First-principles data

AgSn (R-3m, #166) was studied in PBEsol+D3(BJ) (remark: doubtful: it includes the strain energy of another functional's geometry), where its energy relative to the CsCl type structure equals -62.70 meV/atom. Hf3ZrPd4Ge4 (Cm) (+1% uniaxial strain along [100], other dimensions held) was studied in r²SCAN, where its mean distance to the nearest neighbour equals 2.616 Å, its shortest distance from Hf to its first shell of neighbours equals 2.717 Å and its longest distance from Hf to its first shell of neighbours equals 3.353 Å. SnMnS3 (P21/m) was studied in GGA-PBEsol, where its net magnetic moment equals 0.54 μB per atom. Within M08-SO, ilmenite-type calcium stannate (+1.5% shear strain between [1-100] and [11-20]) is found to have an onset of strong absorption (10 per μm) of 7.833 eV, a reflectance at 589 nm of 6.751 %, a refractive index at 589 nm of 1.702, an extinction coefficient at 589 nm of 0.000, a refractive index at 193 nm of 1.875 and an extinction coefficient at 193 nm of 0.000. InGa3Al2N6 (R3) was studied in r²SCAN, where its hole mass (harmonic mean over directions) equals 0.588 m_e. Ta2RuCo3 (R-3m, #166) was studied in r²SCAN, where its formation energy equals -0.06 eV per atom. Within MS-PBEl, ScAgS2 (P3m1) is found to have a mean electron effective mass of 0.97 electron masses. C4H5BrN2O (P-1, #2) was studied in HSE12+SOC, where its calculated band gap equals 5.52 eV. t-zirconia (+2.25% shear strain between [001] and [110]) was studied in GGA-PBEsol, where its calculated smallest direct gap equals 4.099 eV. When ZrO2 (tetragonal, P42/nmc) is measured, the smallest direct gap is 5.87 eV (film, nanostructure, 5 nm layers in Al2O3 nanolaminate, Al2O3 absorption subtracted, optical transmission and reflection). C15 HfW2 (Fd-3m) was studied in optB88-vdW, where its volume equals 18.3 Å³ per atom. In experiments on HfW2 (Fd-3m), the volume is 18.08 Å³/atom (diffraction). Within HSE06, MgZn6S6Se (R3m) (-2% biaxial strain in the (0001) plane) is found to have a calculated band gap of 2.77 eV. WRu8 (I4/mmm, #139) was studied in PET-OMat-S (machine-learned potential), where its bulk modulus equals 288 GPa. TaTi3P4 (C2, #5) (at 8 GPa) was studied in GGA-PBEsol, where its density of states within about 0.2 eV of the Fermi level equals 0.887 states/eV per atom. Pt3SnSb2 (Cmcm, #63) was studied in r²SCAN, where its formation energy equals -0.49 eV per atom. Within GGA-PBEsol, Ag3AuIn8 (I4122, #98) is found to have a formation energy of -0.09 eV per atom. Ru6Al5Pb (Cmmm) was studied in r²SCAN, where its density equals 9.324 g/cm³, its mean distance to the nearest neighbour equals 2.584 Å, its lattice constant a equals 4.294 Å, its lattice constant b equals 12.90 Å, its lattice constant c equals 6.098 Å and its mean distance from the Pb site to its 8 nearest neighbours equals 2.685 Å.